Calculated properties

[r2SCAN] orthorhombic MgBe₂Se₃ (Cmc2₁, no. 36): volume = 19.9 Å³ per atom
[r2SCAN] orthorhombic Ir₃Zn₂Si (Cmmm, no. 65): volume = 13.2 Å³ per atom
[r²SCAN+rVV10] MgGaF5 (C2221): volume = 10.8 Å³ per atom
[r2SCAN] tetragonal Mn₃Ga (I4/mmm, no. 139): volume = 14.4 Å³ per atom
[r2SCAN] triclinic Li₃WO₄ (P-1, no. 2): volume = 9.0 Å³ per atom
[r2SCAN] cubic Sc₂RuAu (Fm-3m, no. 225): volume = 17.7 Å³ per atom
[r2SCAN] Ti6Ge5 (Ibam): volume = 15.9 Å³ per atom [measured: volume 16.00 Å³/atom (diffraction)]
[r²SCAN+rVV10] rhombohedral HgCdTe₂ (R3m, no. 160): volume = 34.7 Å³ per atom
[HSE06] Ca4CdS5 (R3m): volume = 30.0 Å³ per atom
[r2SCAN] Ti2Al (P63/mmc): volume = 16.4 Å³ per atom
[r2SCAN] monoclinic La₂Pd₂Sn (C2/c, no. 15): volume = 24.4 Å³ per atom
[LDA] cubic LuCo₂ (Fd-3m, no. 227): volume = 13.2 Å³ per atom [measured: volume 15.06 Å³/atom (diffraction)]
[rev-vdW-DF2] orthorhombic LaSnBi (Cmcm, no. 63): volume = 30.9 Å³ per atom
[r2SCAN] monoclinic BaW₂O₆ (C2/m, no. 12): volume = 15.1 Å³ per atom
[r2SCAN] MgHfN2 (I41/amd): volume = 11.2 Å³ per atom
[r²SCAN+U] Fe6Ti4O15 (P-1): volume = 10.5 Å³ per atom